Computed values

Sc$_4$RhCu$_2$In (space group R$\bar{3}$m), under 8 GPa pressure; r2SCAN meta-GGA; calculated band gap: 0.00 eV
Ca3Fe2O5Br2 (space group I4/mmm), -4.5% biaxial strain in the (001) plane; HSE06+D3(BJ) (remark: doubtful: the k-mesh, or the interpolation on it, may be too coarse); calculated band gap: 0.00 eV
Hf$_3$NiRh$_2$ (space group P4/mmm); optB86b-vdW; calculated band gap: 0.00 eV
NaCuMnSe$_2$ (space group Cm), -1.6% isotropic strain within the (001) plane; DFT (PBEsol); calculated band gap: 0.60 eV
Ni$_6$CoAl (space group P4/mmm); mBEEF; calculated band gap: 0.00 eV
CoAgInBi (space group Pmn21); DFT (PBEsol); calculated band gap: 0.00 eV
Fe$_2$Au$_6$Ni (space group C2/m); WC; calculated band gap: 0.00 eV
MgHgSe$_2$ (space group Cc); r2SCAN meta-GGA; calculated band gap: 1.04 eV
VSe$_3$ (space group Cmcm), under 1 GPa pressure; MS-B86bl; calculated band gap: 0.00 eV
Na2PbMnP2O8 (space group P-3m1); r2SCAN50; calculated band gap: 8.90 eV
Hf$_5$Ga$_3$ (space group P6$_3$/mcm), in the unit cell of Y$_5$Ga$_3$; DFT-LDA; calculated band gap: 0.00 eV
Ir$_3$CuAl$_4$ (space group I4/mmm), I4/mmm ordering, 50% unlike pairs; HSE06 hybrid DFT; calculated band gap: 0.00 eV
TlGaSeTe (space group R3m); r2SCAN+D3(BJ); calculated band gap: 0.20 eV
rock-salt CdSe; MS2; calculated band gap: 0.00 eV [measured: CdSe (hexagonal, point group 6mm): band gap 1.75 eV (single crystal, 298 K, direct)]
Co$_2$Pt$_7$ (space group Fmmm); PBEsol+SOC; calculated band gap: 0.00 eV
Y3Co2Sn4 (space group P-6); r2SCAN+rVV10; calculated band gap: 0.00 eV
CoPd$_4$Ni$_2$Cu (space group P4mm), +1% isotropic strain within the (001) plane; HSE06 hybrid DFT (remark: doubtful: it relaxed to a cell whose proportions differ from the given one's by over 8%); calculated band gap: 0.00 eV
SrCu$_2$O$_2$ (space group I4$_1$/amd), +1.5% isotropic strain within the (110) plane; evGW@r2SCAN; calculated band gap: 2.94 eV [measured: SrCu2O2 (I41/amd): band gap 3.2 eV (p-type)]
Sn$_2$SeTe (space group P4/mmm), in the unit cell of Ge$_2$SeTe; DFT (PBEsol); calculated band gap: 0.00 eV
TiNb$_2$Ga$_3$ (space group Cmmm), in the unit cell of TiV$_2$Ga$_3$; HSE06 hybrid DFT; calculated band gap: 0.00 eV
CoNi$_2$Si$_3$ (space group P4/mmm); DFT-LDA; calculated band gap: 0.00 eV
Ba$_2$MnGa$_2$O$_6$ (space group R$\bar{3}$m), under 5 GPa pressure; HSE06 hybrid DFT; calculated band gap: 0.68 eV
BSe (space group R$\bar{3}$m), under 4 GPa pressure; TASK; calculated band gap: 2.10 eV
N2O (space group Pnma), +2.25% shear strain between [001] and [100]; HSE06+D3; calculated band gap: 7.61 eV
C$_{15}$H$_{30}$InN$_3$O$_3$S$_3$ (space group P$\bar{1}$); HSE06+D3 (remark: doubtful: the cell isn't fully relaxed); calculated band gap: 5.00 eV
W$_2$CrTe$_4$Se$_2$ (space group P3m1), FM ordering; HSE06 hybrid DFT; calculated band gap: 0.00 eV
Sn (space group P43212); DFT-LDA; calculated band gap: 0.00 eV [measured: Sn (Fd-3m): band gap 0 eV (at an unstated temperature)]
LuSbO$_4$ (space group P2/c), in the unit cell of LuBiO$_4$; DFT (PBEsol); calculated band gap: 1.61 eV
KHf$_2$Cl$_6$ (space group P$\bar{3}$1m); v2-sregTM; calculated band gap: 0.00 eV
HfZrTaSe$_6$ (space group Cm); r2SCAN meta-GGA; calculated band gap: 0.00 eV
ZnO (space group P63mc); PBEsol+D3; calculated band gap: 0.82 eV [measured: ZnO (phase not stated): band gap 3.2 eV (probably optical gap)]
PbGe$_9$ (space group I$\bar{4}$m2), -0.5% isotropic strain within the (100) plane; r2SCAN meta-GGA; calculated band gap: 0.00 eV